Simulation summary

Crystal, Space group, Functional, Remark, Result, measured
Mn2FeGe, Ama2, PET-OMat-S (machine-learned potential), -, G_VRH 70.62 GPa; VRH-averaged elastic modulus E 178.8 GPa, -
Cr2Te3, R-3, PET-OMat-S (machine-learned potential), -, G_VRH 26.36 GPa; VRH-averaged elastic modulus E 62.64 GPa; c11 70.53 GPa; c12 17.06 GPa; c13 19.52 GPa; c33 50.82 GPa, -
CdTaVO6, Cm, SevenNet-0 (machine-learned potential), -, G_VRH 39.16 GPa; VRH-averaged elastic modulus E 103.9 GPa; maximum zone-centre vibrational frequency of the computational cell 832.2 cm⁻¹; Poisson's ratio (Voigt–Reuss–Hill average) 0.326; polycrystalline longitudinal elastic wave velocity vl 4.948 km/s; isotropic aggregate VS 2.514 km/s, -
Ni2GeSi, P2_1, MACE-MPA-0 (machine-learned potential), -, G_VRH 44.60 GPa; VRH-averaged elastic modulus E 122.2 GPa, -
Si3C2Ge, I-4m2, MACE-MPA-0 (machine-learned potential), -, G_VRH 65.55 GPa; VRH-averaged elastic modulus E 170.7 GPa; c11 243.8 GPa; c12 69.60 GPa; c13 111.0 GPa; c33 226.1 GPa, -
zircon-type thorium orthogermanate, -, GGA-PBEsol, -, G_VRH 54.67 GPa; VRH-averaged elastic modulus E 147.8 GPa; c11 290.8 GPa; c12 61.51 GPa; c13 118.1 GPa; c33 337.2 GPa, -
AgCu3O2, Cmce, MACE-MPA-0 (machine-learned potential), -, G_VRH 6.33 GPa; VRH-averaged elastic modulus E 18.47 GPa; Poisson's ratio (Voigt–Reuss–Hill average) 0.458; polycrystalline longitudinal elastic wave velocity vl 3.625 km/s; isotropic aggregate VS 1.004 km/s; θD^el 139.7 K, -
HfWO4, P2_1, PET-MAD-S 1.6 (machine-learned potential), -, G_VRH 87.28 GPa; VRH-averaged elastic modulus E 228.8 GPa; Poisson's ratio (Voigt–Reuss–Hill average) 0.311; polycrystalline longitudinal elastic wave velocity vl 5.413 km/s; isotropic aggregate VS 2.835 km/s; θD^el 426.3 K, -
SnGeSi2O8, C2, MACE-MPA-0 (machine-learned potential), -, G_VRH 24.59 GPa; VRH-averaged elastic modulus E 50.40 GPa; maximum zone-centre vibrational frequency of the computational cell 1042 cm⁻¹; mixing energy relative to GeSiO4 and SnSiO4 in the C2221 structure -0.806 meV atom⁻¹, -
TiTaRu2Al2, Pmm2, PET-OMat-S (machine-learned potential), -, G_VRH 80.47 GPa; VRH-averaged elastic modulus E 209.4 GPa, -
cubic BaSnO3, Pm-3m, optB88-vdW, doubtful, G_VRH 95.78 GPa; VRH-averaged elastic modulus E 235.2 GPa; c11 270.9 GPa; c12 80.64 GPa; c44 96.23 GPa; Poisson's ratio (Voigt–Reuss–Hill average) 0.228, "shear modulus = 99.9 GPa (polycrystal, 95% dense, ultrasonic pulse-echo), Young's modulus = 244 GPa (powder, ultrasonic pulse-echo), Poisson's ratio = 0.22 (cubic, ceramic, 298 K, about 95% dense, derived from measured E and G)"
CdHg3Te4, P-43m, GGA-PBEsol, doubtful, G_VRH 11.21 GPa; VRH-averaged elastic modulus E 30.88 GPa; Poisson's ratio (Voigt–Reuss–Hill average) 0.377; polycrystalline longitudinal elastic wave velocity vl 2.773 km/s; isotropic aggregate VS 1.232 km/s; θD^el 127.3 K, -
Li2ZnSi3, P3m1, PET-OMat-S (machine-learned potential), -, G_VRH 42.18 GPa; VRH-averaged elastic modulus E 104.4 GPa; c11 131.4 GPa; c12 60.73 GPa; c13 23.93 GPa; c33 122.7 GPa, -
PtNiGeSi, P2_1/m, PET-OMat-S (machine-learned potential), -, G_VRH 57.58 GPa; VRH-averaged elastic modulus E 152.7 GPa, -
AlGaNP, P3m1, GGA-PBEsol, -, G_VRH 48.65 GPa; VRH-averaged elastic modulus E 127.2 GPa; c11 159.6 GPa; c12 84.34 GPa; c13 64.41 GPa; c33 254.9 GPa, -
Ge5C7, Cm, PET-MAD-S 1.6 (machine-learned potential), -, G_VRH 52.03 GPa; VRH-averaged elastic modulus E 135.8 GPa; maximum zone-centre vibrational frequency of the computational cell 1578 cm⁻¹; Poisson's ratio (Voigt–Reuss–Hill average) 0.305; polycrystalline longitudinal elastic wave velocity vl 6.091 km/s; isotropic aggregate VS 3.228 km/s, -
thortveitite-type YPS, -, MACE-MPA-0 (machine-learned potential), -, G_VRH 57.62 GPa; VRH-averaged elastic modulus E 151.0 GPa, "shear modulus = 65 GPa, Young's modulus = 188 GPa (beta (type C), ceramic, 300 K, nanoindentation)"
Cd3Hg3Se2STe3, Cm, GGA-PBEsol, doubtful, G_VRH 12.87 GPa; VRH-averaged elastic modulus E 35.33 GPa; Poisson's ratio (Voigt–Reuss–Hill average) 0.372; polycrystalline longitudinal elastic wave velocity vl 3.050 km/s; isotropic aggregate VS 1.376 km/s; θD^el 147.4 K, -
ScMn2S3, Immm, PET-OMat-S (machine-learned potential), -, G_VRH 44.45 GPa; VRH-averaged elastic modulus E 113.0 GPa; maximum zone-centre vibrational frequency of the computational cell 301.2 cm⁻¹; mixing energy relative to ScS and MnS in the Fm-3m structure -33.23 meV atom⁻¹; Poisson's ratio (Voigt–Reuss–Hill average) 0.271; polycrystalline longitudinal elastic wave velocity vl 5.930 km/s, -
Ga4Al2P5N, C2, PET-OMAD-S+D3(BJ) (machine-learned potential), -, G_VRH 48.93 GPa; VRH-averaged elastic modulus E 125.6 GPa; maximum zone-centre vibrational frequency of the computational cell 600.8 cm⁻¹; mixing energy relative to Ga2AlN3 and Ga2AlP3 in the I-4m2 structure 58.76 meV atom⁻¹; Poisson's ratio (Voigt–Reuss–Hill average) 0.283; HV (empirical estimate) 7.388 GPa, -
Ba2ZrSnO6, P4/mmm, SevenNet-0 (machine-learned potential), -, G_VRH 84.95 GPa; VRH-averaged elastic modulus E 213.5 GPa; maximum zone-centre vibrational frequency of the computational cell 708.0 cm⁻¹, -
Pd4Se7S, R3, PET-OMat-S (machine-learned potential), -, G_VRH 13.04 GPa; VRH-averaged elastic modulus E 37.08 GPa; maximum zone-centre vibrational frequency of the computational cell 303.7 cm⁻¹; Poisson's ratio (Voigt–Reuss–Hill average) 0.422; polycrystalline longitudinal elastic wave velocity vl 3.740 km/s; isotropic aggregate VS 1.375 km/s, -
L12 PdPt3, -, GGA-PBE, -, G_VRH 59.09 GPa; VRH-averaged elastic modulus E 163.3 GPa; maximum zone-centre vibrational frequency of the computational cell 196.3 cm⁻¹; Poisson's ratio (Voigt–Reuss–Hill average) 0.382; polycrystalline longitudinal elastic wave velocity vl 4.081 km/s; isotropic aggregate VS 1.786 km/s, -
metallic silver, Fm-3m, PET-OMat-S (machine-learned potential), -, G_VRH 21.85 GPa; VRH-averaged elastic modulus E 60.52 GPa; c11 102.4 GPa; c12 79.88 GPa; c44 33.95 GPa, "shear modulus = 27 GPa (isotropic), Young's modulus = 80 GPa (fcc, 293 K), C11 = 124 GPa (single crystal, 300 K), C12 = 89.7 GPa (fcc, single crystal, 298 K), C44 = 46.1 GPa (single crystal)"